r²SCAN gives HfTiAsP in P-6m2 a density of 7.884 g/cm³, a mean distance to the nearest neighbour of 2.541 Å, a lattice constant a of 3.641 Å, a lattice constant c of 12.19 Å and a mean distance from the Ti site to its 6 nearest neighbours of 2.556 Å.

r²SCAN gives In$_6$Bi$_2$SbTe$_2$Se in Cm a density of 7.430 g/cm³, a mean distance to the nearest neighbour of 2.997 Å, a lattice constant a of 13.66 Å, a lattice constant b of 6.180 Å, a lattice constant c of 8.707 Å and a β of the conventional cell of 108.1 °.

r²SCAN predicts that Ga$_4$Al$_2$As$_3$P$_3$ in P3m1 has a density of 4.178 g/cm³, a mean distance to the nearest neighbour of 2.394 Å, a lattice constant a of 3.921 Å, a lattice constant c of 19.41 Å and a mean distance from the As site to its 4 nearest neighbours of 2.433 Å.

r²SCAN predicts that WRh$_2$ in Cmcm has a density of 15.11 g/cm³, a mean distance to the nearest neighbour of 2.677 Å, a lattice constant a of 8.219 Å, a lattice constant b of 4.808 Å, a lattice constant c of 4.334 Å and a mean distance from the Rh site to its 12 nearest neighbours of 2.719 Å.

r²SCAN gives MgGa$_2$Ge$_2$ in I4/mmm a density of 5.067 g/cm³, a mean distance to the nearest neighbour of 2.676 Å, a lattice constant a of 4.429 Å, a lattice constant c of 10.33 Å and a mean distance from the Ge site to its 8 nearest neighbours of 2.870 Å.

r²SCAN gives Ga$_3$Al$_2$N$_2$As$_3$ in R3m a density of 4.775 g/cm³, a mean distance to the nearest neighbour of 2.144 Å, a lattice constant a of 3.691 Å, a lattice constant c of 45.62 Å and a mean distance from the As site to its 4 nearest neighbours of 2.377 Å.

r²SCAN gives Pt4SiP in R-3m a density of 15.00 g/cm³, a mean distance to the nearest neighbour of 2.467 Å, a lattice constant a of 4.033 Å, a lattice constant c of 19.79 Å and a mean distance from the Pt site to its first shell of neighbours of 2.633 Å.

r²SCAN predicts that NaAu$_3$SnTe$_4$ in P$\bar{4}$3m has a density of 7.066 g/cm³, a mean distance to the nearest neighbour of 2.835 Å, a lattice constant a of 6.635 Å and a mean distance from the Sn site to its 4 nearest neighbours of 2.804 Å.

r²SCAN gives KBaAs in F-43m a density of 3.515 g/cm³, a mean distance to the nearest neighbour of 3.379 Å, a lattice constant a of 7.803 Å and a mean distance from the As site to its 8 nearest neighbours of 3.379 Å.

r²SCAN predicts that Ba$_4$H$_4$At$_3$Cl in I4mm has a density of 5.622 g/cm³, a mean distance to the nearest neighbour of 2.958 Å, a lattice constant a of 6.612 Å, a lattice constant c of 16.46 Å, a mean distance from At to its 14 nearest neighbours of 3.918 Å and a mean distance from Cl to its 14 nearest neighbours of 3.776 Å.

r²SCAN gives ZnLaYAl in F$\bar{4}$3m a density of 5.251 g/cm³, a mean distance to the nearest neighbour of 3.204 Å, a lattice constant a of 7.399 Å and a mean distance from the Zn site to its 8 nearest neighbours of 3.204 Å.

r²SCAN predicts that BeCu$_2$SnTe$_4$ in I$\bar{4}$2m has a density of 5.878 g/cm³, a mean distance to the nearest neighbour of 2.542 Å, a lattice constant a of 5.986 Å, a lattice constant c of 12.07 Å and a mean distance from the Sn site to its 4 nearest neighbours of 2.814 Å.

r²SCAN predicts that ordered CdS$_{0.4}$Se$_{0.2}$Te$_{0.4}$ in I$\bar{4}$m2 has a density of 5.359 g/cm³, a mean distance to the nearest neighbour of 2.657 Å, a lattice constant a of 4.408 Å, a lattice constant c of 30.62 Å and a mean distance from the Cd site to its 4 nearest neighbours of 2.688 Å.

r²SCAN predicts that ordered Cs$_{1.5}$Rb$_{0.5}$NaP in P3m1 has a density of 3.244 g/cm³, a mean distance to the nearest neighbour of 3.327 Å, a lattice constant a of 5.275 Å, a lattice constant c of 12.57 Å, a mean distance from Rb to its 11 nearest neighbours of 3.695 Å and a mean distance from Cs to its 11 nearest neighbours of 3.804 Å.

r²SCAN predicts that Ni3Sn-type La$_3$Al has a density of 5.955 g/cm³, a mean distance to the nearest neighbour of 3.290 Å, a lattice constant a of 7.250 Å, a lattice constant c of 5.436 Å and a mean distance from the La site to its 12 nearest neighbours of 3.550 Å. As measured, it has a density of 5.971 g/cm³ (hexagonal, X-ray density) and a = 7.25 Å (polycrystal, X-ray diffraction).

r²SCAN gives MgIn$_2$Ru$_3$Ir$_3$Sn$_3$ in Imm2 a density of 12.70 g/cm³, a mean distance to the nearest neighbour of 2.740 Å, a lattice constant a of 4.507 Å, a lattice constant b of 13.54 Å, a lattice constant c of 6.386 Å and a mean distance from Mg to its 8 nearest neighbours of 2.772 Å.